DFT results

PBE run on ferroelectric LiNbO3 [R3c], started as R3c finished: V/N = 10.9 Å3/atom [lab value: volume = 10.61 Å³/atom (293 K, diffraction)]
PBE run on ZrS2O6 [Pa-3] finished: V/N = 16.9 Å3/atom
r2SCAN run on Sr2HfSnO6 [Fm-3m], pressure: 4 GPa finished: V/N = 13.3 Å3/atom
PET-MAD-S 1.6 (machine-learned potential) run on Ga6AlAs6Sb [Cm], pressure: 1 GPa finished: V/N = 23.3 Å3/atom